{"formula": "InGa3N4", "sg": "Cm", "xc": "HSE06", "κ_L along a at 300 K (HSE06, BTE) [W/m-K]": 74.72, "κ_lat along the b axis at 300 K from the phonon Boltzmann equation in HSE06 [W/m-K]": 99.38, "κ_L along c at 300 K (HSE06, phonon BTE) [W/m-K]": 81.04, "phonon mean free path at 50% cumulative lattice thermal conductivity at 300 K (BTE, HSE06) [nm]": 345.4, "Tr(κ_L)/3 of the isotope-pure crystal at 300 K from the phonon Boltzmann equation with HSE06 [W/m-K]": 91.73, "4-phonon scattering normalised by total scattering for heat-transporting modes at 300 K (phonon Boltzmann equation, HSE06 hybrid DFT) [%]": 4.0, "experiment": "In0.25Ga0.75N (alloy, P63mc): thermal conductivity = 2.8 W/(m K) (film, 608 nm, 295 K, time-domain thermoreflectance)"}
{"formula": "ScGa2RhO6", "sg": "P21/m", "xc": "HSE06", "κ_L along a at 300 K (HSE06, BTE) [W/m-K]": 14.96, "κ_lat along the b axis at 300 K from the phonon Boltzmann equation in HSE06 [W/m-K]": 44.35, "κ_L along c at 300 K (HSE06, phonon BTE) [W/m-K]": 20.65, "phonon mean free path at 50% cumulative lattice thermal conductivity at 300 K (BTE, HSE06) [nm]": 94.4, "Tr(κ_L)/3 of the isotope-pure crystal at 300 K from the phonon Boltzmann equation with HSE06 [W/m-K]": 27.22, "4-phonon scattering normalised by total scattering for heat-transporting modes at 300 K (phonon Boltzmann equation, HSE06 hybrid DFT) [%]": 3.7}
{"formula": "rhombohedral gallium mononitride (GaN)", "sg": "R3m, no. 160", "xc": "HSE06", "κ_L along a at 300 K (HSE06, BTE) [W/m-K]": 194.04, "κ_lat along the b axis at 300 K from the phonon Boltzmann equation in HSE06 [W/m-K]": 194.04, "κ_L along c at 300 K (HSE06, phonon BTE) [W/m-K]": 184.78, "phonon mean free path at 50% cumulative lattice thermal conductivity at 300 K (BTE, HSE06) [nm]": 314.8, "Tr(κ_L)/3 of the isotope-pure crystal at 300 K from the phonon Boltzmann equation with HSE06 [W/m-K]": 261.63, "4-phonon scattering normalised by total scattering for heat-transporting modes at 300 K (phonon Boltzmann equation, HSE06 hybrid DFT) [%]": 5.2, "experiment": "GaN (P63mc): thermal conductivity = 2 W/(cm K) (single crystal, 1e+18 carriers per cm³, in the basal plane, 298 K, n-type, laser flash), thermal conductivity = 2 W/(cm K), or 200 W/(m K) (single crystal, 1e+18 carriers per cm³, along c, 298 K, n-type, laser flash)"}
{"formula": "monoclinic TlNi3ScHf3Te8", "sg": "Pm, no. 6", "xc": "HSE06", "κ_L along a at 300 K (HSE06, BTE) [W/m-K]": 0.95, "κ_lat along the b axis at 300 K from the phonon Boltzmann equation in HSE06 [W/m-K]": 1.90, "κ_L along c at 300 K (HSE06, phonon BTE) [W/m-K]": 0.11, "phonon mean free path at 50% cumulative lattice thermal conductivity at 300 K (BTE, HSE06) [nm]": 9.7, "Tr(κ_L)/3 of the isotope-pure crystal at 300 K from the phonon Boltzmann equation with HSE06 [W/m-K]": 0.99, "4-phonon scattering normalised by total scattering for heat-transporting modes at 300 K (phonon Boltzmann equation, HSE06 hybrid DFT) [%]": 13.8}
{"formula": "tetragonal Zn2SnGeP4", "sg": "I-4, no. 82", "xc": "HSE06", "κ_L along a at 300 K (HSE06, BTE) [W/m-K]": 32.84, "κ_lat along the b axis at 300 K from the phonon Boltzmann equation in HSE06 [W/m-K]": 32.84, "κ_L along c at 300 K (HSE06, phonon BTE) [W/m-K]": 32.75, "phonon mean free path at 50% cumulative lattice thermal conductivity at 300 K (BTE, HSE06) [nm]": 456.1, "Tr(κ_L)/3 of the isotope-pure crystal at 300 K from the phonon Boltzmann equation with HSE06 [W/m-K]": 35.52, "4-phonon scattering normalised by total scattering for heat-transporting modes at 300 K (phonon Boltzmann equation, HSE06 hybrid DFT) [%]": 10.0}
{"formula": "hexagonal CuRhO2", "sg": "P63/mmc, no. 194", "xc": "HSE06", "κ_L along a at 300 K (HSE06, BTE) [W/m-K]": 110.15, "κ_lat along the b axis at 300 K from the phonon Boltzmann equation in HSE06 [W/m-K]": 110.15, "κ_L along c at 300 K (HSE06, phonon BTE) [W/m-K]": 90.00, "phonon mean free path at 50% cumulative lattice thermal conductivity at 300 K (BTE, HSE06) [nm]": 162.3, "Tr(κ_L)/3 of the isotope-pure crystal at 300 K from the phonon Boltzmann equation with HSE06 [W/m-K]": 108.81, "4-phonon scattering normalised by total scattering for heat-transporting modes at 300 K (phonon Boltzmann equation, HSE06 hybrid DFT) [%]": 7.1}
{"formula": "triclinic Ba3SrGa3Al3O12Te", "sg": "P1, no. 1", "xc": "HSE06", "κ_L along a at 300 K (HSE06, BTE) [W/m-K]": 1.23, "κ_lat along the b axis at 300 K from the phonon Boltzmann equation in HSE06 [W/m-K]": 1.21, "κ_L along c at 300 K (HSE06, phonon BTE) [W/m-K]": 1.24, "phonon mean free path at 50% cumulative lattice thermal conductivity at 300 K (BTE, HSE06) [nm]": 35.2, "Tr(κ_L)/3 of the isotope-pure crystal at 300 K from the phonon Boltzmann equation with HSE06 [W/m-K]": 1.26, "4-phonon scattering normalised by total scattering for heat-transporting modes at 300 K (phonon Boltzmann equation, HSE06 hybrid DFT) [%]": 12.9}
{"formula": "trigonal YSc2N3", "sg": "P-3m1, no. 164", "xc": "HSE06", "κ_L along a at 300 K (HSE06, BTE) [W/m-K]": 16.77, "κ_lat along the b axis at 300 K from the phonon Boltzmann equation in HSE06 [W/m-K]": 16.77, "κ_L along c at 300 K (HSE06, phonon BTE) [W/m-K]": 15.06, "phonon mean free path at 50% cumulative lattice thermal conductivity at 300 K (BTE, HSE06) [nm]": 36.8, "Tr(κ_L)/3 of the isotope-pure crystal at 300 K from the phonon Boltzmann equation with HSE06 [W/m-K]": 16.20, "4-phonon scattering normalised by total scattering for heat-transporting modes at 300 K (phonon Boltzmann equation, HSE06 hybrid DFT) [%]": 5.8}
{"formula": "orthorhombic zirconium titanate (ZrTiO4)", "sg": "P21212, no. 18", "xc": "HSE06", "κ_L along a at 300 K (HSE06, BTE) [W/m-K]": 3.78, "κ_lat along the b axis at 300 K from the phonon Boltzmann equation in HSE06 [W/m-K]": 4.24, "κ_L along c at 300 K (HSE06, phonon BTE) [W/m-K]": 2.78, "phonon mean free path at 50% cumulative lattice thermal conductivity at 300 K (BTE, HSE06) [nm]": 19.7, "Tr(κ_L)/3 of the isotope-pure crystal at 300 K from the phonon Boltzmann equation with HSE06 [W/m-K]": 3.62, "4-phonon scattering normalised by total scattering for heat-transporting modes at 300 K (phonon Boltzmann equation, HSE06 hybrid DFT) [%]": 13.2}
{"formula": "Ga3AlP4", "sg": "P-43m", "xc": "HSE06", "κ_L along a at 300 K (HSE06, BTE) [W/m-K]": 62.15, "κ_lat along the b axis at 300 K from the phonon Boltzmann equation in HSE06 [W/m-K]": 62.15, "κ_L along c at 300 K (HSE06, phonon BTE) [W/m-K]": 62.15, "phonon mean free path at 50% cumulative lattice thermal conductivity at 300 K (BTE, HSE06) [nm]": 868.6, "Tr(κ_L)/3 of the isotope-pure crystal at 300 K from the phonon Boltzmann equation with HSE06 [W/m-K]": 64.34, "4-phonon scattering normalised by total scattering for heat-transporting modes at 300 K (phonon Boltzmann equation, HSE06 hybrid DFT) [%]": 8.5}
{"formula": "monoclinic LaCu2O4", "sg": "C2/c, no. 15", "xc": "HSE06", "remark": "without scattering by spins, k-mesh untested", "κ_L along a at 300 K (HSE06, BTE) [W/m-K]": 10.69, "κ_lat along the b axis at 300 K from the phonon Boltzmann equation in HSE06 [W/m-K]": 13.42, "κ_L along c at 300 K (HSE06, phonon BTE) [W/m-K]": 10.64, "Tr(κ_L)/3 of the isotope-pure crystal at 300 K from the phonon Boltzmann equation with HSE06 [W/m-K]": 11.47, "κ_ph at 300 K along the most thermally conductive direction, from the BTE at the HSE06 level [W/m-K]": 13.42}
{"formula": "Mg2SeS", "sg": "R-3m", "xc": "HSE06", "κ_L along a at 300 K (HSE06, BTE) [W/m-K]": 5.06, "κ_lat along the b axis at 300 K from the phonon Boltzmann equation in HSE06 [W/m-K]": 5.06, "κ_L along c at 300 K (HSE06, phonon BTE) [W/m-K]": 5.03, "phonon mean free path at 50% cumulative lattice thermal conductivity at 300 K (BTE, HSE06) [nm]": 13.4, "Tr(κ_L)/3 of the isotope-pure crystal at 300 K from the phonon Boltzmann equation with HSE06 [W/m-K]": 5.19, "4-phonon scattering normalised by total scattering for heat-transporting modes at 300 K (phonon Boltzmann equation, HSE06 hybrid DFT) [%]": 11.9}